Simulation summary

crystal  space group  case  observed  method  remark  computed minimum vertical band gap [eV]
ordered Ga0.5Al0.5As0.5Sb0.5  No. 160  -  -  HSE06@PBE  -  0.817
ordered Mg0.5Cd0.25Zn0.25O  No. 6  -  -  r2SCAN  -  1.640
MgGeTi2O6  R3  +3% biaxial strain in the (11-20) plane  -  HSE06  -  3.076
K2NaCl3  No. 164  +1.5% biaxial strain in the (0001) plane, other dimensions held  -  HSE06@PBE  -  6.319
cubic boron nitride  -  -  BN (hexagonal (h-BN), P63/mmc): smallest direct gap = 6.4 eV (film, 300 K, photocurrent spectroscopy)  rev-vdW-DF2  -  8.838
lead metaantimonate  No. 162  -  -  revPBE  -  2.474
BiAlO3  No. 160  -  -  revPBE  -  2.966
KNaO  No. 216  at 10 GPa  -  PBE  -  2.848
titanium orthosilicate  No. 65  -  -  PBE  -  1.144
gallium monotelluride  -  sheet  -  r2SCAN  -  2.288
zinc-blende AlP  F-43m  at 3 GPa  AlP (F-43m) at ambient pressure: smallest direct gap = 3.62 eV (experimental value from Madelung's handbook)  GW (G0W0 from PBE)  -  4.491
ordered Sn0.5Ge0.5SSe  -  sheet, +2% uniaxial strain along a shortest lattice vector  -  HSE06@PBE  -  1.141
normal spinel Mg2TiO4  Fd-3m  -  -  PBEsol  -  4.548
ordered Ge0.25Si0.75  No. 8  +1.5% uniaxial strain along [100]  -  HSE06@PBE  -  1.286
TiSi2GeO8  No. 2  -  -  PBEsol  -  1.703
alpha-Bi2SeO5  No. 39  -  -  HSE06  -  4.037
In2Ga2Se3Te  P3m1  -  -  PBE+D3  doubtful: the gap is so narrow that the bands may be crossed or inverted  0.057
GeSi2  No. 74  -  -  LDA  -  0.857
ordered Sn0.4Ge0.6Te  No. 8  +0.8% biaxial strain in the (001) plane  -  PBE+rVV10L  -  0.510
HfSn3O8  C222  -  -  HSE06  -  4.258
cubic strontium titanium trioxide  No. 221  -  smallest direct gap = 3.75 eV (cubic perovskite)  r2SCAN0  -  4.720
InSb3Se2Te4  No. 8  -  -  r2SCAN  doubtful: the gap is so narrow that the bands may be crossed or inverted  0.550
defect chalcopyrite zinc gallium sulfide  -  -  -  PBE+D3  -  2.303
LuYAl2O6  No. 155  -  -  HSE06@PBE  -  7.144